How well do first-principles methods describe pyrochlore Y2Mn2O7?

Lattice constant a
- calculated, PBEsol: 9.855 Å
- calculated, PBE+U: 10.02 Å
- measured: 9.896 Å (powder, X-ray diffraction)
- measured: 9.91 Å (298 K, diffraction)
- measured: 9.902 Å (pyrochlore, 300 K, powder diffraction)
- measured: 9.901 Å (powder)

Curie-Weiss temperature
- calculated, r²SCAN+U: 89 K
- measured: 42 K (pyrochlore)
- measured: 52.2 K (by magnetic susceptibility, on a powder)
- measured: 41 K (from the magnetic susceptibility)

Net moment
- calculated, r²SCAN+U: 0.545 μB/atom
- calculated, SCAN: 0.545 μB/atom
- calculated, r²SCAN+U+rVV10: 0.545 μB/atom
- calculated, HSE06: 0.545 μB/atom
- calculated, LDA+U: 0.545 μB/atom
- calculated, LDA: 0.545 μB/atom
- calculated, HSE03: 0.545 μB/atom
- calculated, r2SCAN: 0.545 μB/atom
- calculated, vdW-DF-cx: 0.545 μB/atom
- calculated, PBEsol: 0.545 μB/atom
- calculated, PBE+U: 0.545 μB/atom
- calculated, r²SCAN+rVV10: 0.545 μB/atom
- measured: 0.4818 μB (saturation moment per atom, powder, 5 K, magnetization versus field)

Curie temperature
- calculated, r²SCAN+U: 56 K
- measured: 15 K (pyrochlore, atypical ferromagnet, long-range order uncertain, DC susceptibility)

Volume
- calculated, r2SCAN: 11.02 Å³/atom
- calculated, SevenNet-0 (machine-learned potential): 11.54 Å³/atom
- calculated, PET-OMat-S+D3(BJ) (machine-learned potential): 11.26 Å³/atom
- calculated, SevenNet-l3i5 (machine-learned potential): 11.55 Å³/atom
- calculated, r²SCAN+U: 11.07 Å³/atom
- calculated, PBE+U: 11.44 Å³/atom
- calculated, r²SCAN+rVV10: 10.94 Å³/atom
- calculated, PBEsol: 10.88 Å³/atom
- calculated, r²SCAN+U+rVV10: 10.99 Å³/atom
- calculated, HSE06: 10.92 Å³/atom
- measured: 11.03 Å³/atom (diffraction)
- measured: 11.06 Å³/atom (298 K, diffraction)

Highest zone-center phonon (calculated without LO-TO splitting)
- calculated, r²SCAN+U: 701 cm⁻¹
- calculated, PBEsol+U: 667 cm⁻¹
- calculated, r2SCAN: 712 cm⁻¹
- measured: 591 cm⁻¹ (powder, Raman)